## Sc2GaGe (Amm2)
DFT (r2SCAN) results
bulk modulus: 92 GPa

## Er2OsAl3 (P6_3/mmc)
DFT (r2SCAN) results
bulk modulus: 118 GPa

## Ta2Mn3Ir (P6_3/mmc)
DFT (r2SCAN) results
bulk modulus: 172 GPa

## NaCl-type LaSb
DFT-PBEsol results
bulk modulus: 57 GPa
measured: bulk modulus = 71.5 GPa

## CaNiAs2 (Cmcm)
DFT (r2SCAN) results
bulk modulus: 85 GPa

## K4As2Se5 (Cm)
DFT (r2SCAN) results
bulk modulus: 11 GPa

## L12 Mg3In (Pm-3m)
DFT (r2SCAN) results
bulk modulus: 45 GPa

## Ba4MgAg3 (Pmm2)
DFT (r2SCAN) results
bulk modulus: 20 GPa

## Ti4Cd2N (Fd-3m)
r2SCAN+rVV10 results
bulk modulus: 144 GPa

## Ag2BeSiS4 (Pc)
DFT (r2SCAN) results
bulk modulus: 73 GPa

## Lu7ScW8O32 (C2)
r2SCAN+U results
bulk modulus: 172 GPa

## Y3ReC3 (Cmcm)
DFT (r2SCAN) results
bulk modulus: 129 GPa

## K2MgF4 (I4/mmm)
DFT (r2SCAN) results
bulk modulus: 53 GPa

## Ca6VO8 (Fm-3m)
DFT (r2SCAN) results
bulk modulus: 116 GPa

## GaTe (R-3m)
r2SCAN+D4 results
bulk modulus: 25 GPa
measured: GaTe (C2/m): bulk modulus = 36.1 GPa (high-pressure diffraction)

## HfNb2C2 (Immm)
r2SCAN+rVV10 results
bulk modulus: 219 GPa

## Mg8CoPd40Sb7 (I4/mmm)
DFT (r2SCAN) results
bulk modulus: 139 GPa

## LiCaAsO4 (Cmcm)
DFT (r2SCAN) results
bulk modulus: 86 GPa

## melilite-type Ba2FeGe2O7
DFT (r2SCAN) results
bulk modulus: 81 GPa

## CaAu2Cd5 (Immm)
DFT (r2SCAN) results
bulk modulus: 60 GPa

## Ga4SbP3 (Amm2)
r2SCAN+rVV10 results
bulk modulus: 78 GPa

## CuSn2Sb3 (Cc)
DFT (r2SCAN) results
bulk modulus: 49 GPa

## Zr3Bi2Te (Cmcm)
DFT (r2SCAN) results
bulk modulus: 92 GPa

## Ca6Si2O (P2_1/c)
DFT (r2SCAN) results
bulk modulus: 36 GPa